DFT results

Within r2SCAN, Cu<sub>2</sub>ZrCl<sub>6</sub> (P-3) is found to have a density of 3.31 g/cm³ and a cohesive energy of 3.78 eV/atom.
SrY<sub>2</sub>BeO<sub>5</sub> (I4/mcm) was studied in r2SCAN, where its net moment equals 0.00 μB/atom.
CeCoGa5 (P4/mmm) was studied in r2SCAN, where its volume equals 17.6 Å³/atom.
Within HSE06, NaMo<sub>2</sub>F<sub>7</sub> (Fm-3m) is found to have an energy of formation of -2.26 eV/atom.
Cr<sub>5</sub>MnB<sub>4</sub> (P4/m) was studied in PBE, where its energy of formation equals -0.44 eV/atom.
Within r2SCAN, PtGa<sub>2</sub>Te<sub>4</sub> (P-3m1) is found to have a density of 6.49 g/cm³ and an energy above competing phases of 15 meV/atom.
Within r2SCAN, K<sub>2</sub>PdO<sub>2</sub> (Immm) is found to have a shear modulus of 21 GPa and a Young's modulus of 57 GPa.
Rb4RaU3O12 (Fmm2) (no spin) was studied in r2SCAN+rVV10, where its bulk modulus equals 68 GPa.
Within r2SCAN, ErPdB<sub>4</sub> (I4/mmm) is found to have a density of 8.09 g/cm³, an energy above competing phases of 42 meV/atom and a states at Fermi level of 0.21 per eV per atom.
Within DD-r2SCANH with spin-orbit coupling, SrWO4 (I41/amd) is found to have a calculated band gap of 8.03 eV.
Within r2SCAN, HfIrAl (P-62m) is found to have a net moment of 0.00 μB/atom.
RbTaS3 (P63mc, No. 186) was studied in r2SCAN+rVV10, where its volume equals 25.8 Å³/atom.
Within r2SCAN, ThZnBiN (P4/nmm) is found to have an energy of formation of -1.06 eV/atom.
Within PBE, Cr<sub>2</sub>TiO<sub>4</sub>F<sub>2</sub> (P4<sub>2</sub>/mnm) is found to have an energy of formation of -2.48 eV/atom.
In experiments on Li3VO4 (Pmn21), the volume is 10.65 Å³/atom (diffraction). Within r2SCAN+D3, Li<sub>3</sub>VO<sub>4</sub> (lithium orthovanadate) (I-42m) is found to have a volume of 10.3 Å³/atom.
K2NaFeO3 (Cmme) was studied in r2SCAN, where its energy of formation equals -1.67 eV/atom.
K2HfIrO6 (Fm-3m) was studied in r2SCAN, where its energy of formation equals -2.08 eV/atom.
Within r2SCAN, Ti6CuZn2 (I4/mmm) is found to have a density of 5.63 g/cm³, an energy above competing phases of 2 meV/atom, a cohesive energy of 4.04 eV/atom and a states at Fermi level of 0.79 per eV per atom.
Within r2SCAN+rVV10, PbC<sub>4</sub>F<sub>2</sub> (P-1) is found to have a volume of 12.4 Å³/atom.
Within r2SCAN+U+rVV10, Rb<sub>2</sub>CrTiCl<sub>6</sub> (C2/m) is found to have an energy of formation of -1.92 eV/atom.
Within r2SCAN, Sb2O3 (Iba2) is found to have a net moment of 0.00 μB/atom.
Measurements on Sr2CoMoO6 (I4/m) find a formation enthalpy of -2423 kJ/mol (powder, 298.15 K, drop solution calorimetry). Sr2CoMoO6 (R-3, No. 148) was studied in r2SCAN+rVV10, where its energy of formation equals -2.58 eV/atom.
ScFeSb (Pnma) was studied in r2SCAN, where its density equals 6.44 g/cm³, its cohesive energy equals 4.24 eV/atom and its states at Fermi level equals 0.34 per eV per atom.
YbBrF (P4/nmm) was studied in r2SCAN, where its energy of formation equals -3.15 eV/atom.
Cu2SnBr6 (C2) was studied in r2SCAN+rVV10, where its calculated band gap equals 0.27 eV.
Within r2SCANh, Ra<sub>2</sub>AcNbO<sub>6</sub> (C2/m) is found to have a volume of 17.2 Å³/atom.
Within HSE06, CdPoO<sub>3</sub> (R3c) is found to have a calculated band gap of 3.69 eV.
Ni<sub>2</sub>Mn<sub>3</sub>F<sub>10</sub> (C2/m) was studied in r2SCAN+U, where its energy of formation equals -2.65 eV/atom.
The (11-20) face of PdB (P6<sub>3</sub>/mmc) was studied in r2SCAN, where its surface energy equals 1.23 J/m2.
Within PBE, LiCeMg (P63/mmc) is found to have an energy of formation of 0.07 eV/atom.
Within PBE, La2ZnPdO6 (P21/c) is found to have a net moment of 0.00 μB/atom.
Within derived from the RPA on formation and cohesion (on PBEsol's orbitals), ScCuSi (P-62m) is found to have a heat of formation per weight by the RPA of 1.403 kJ/g.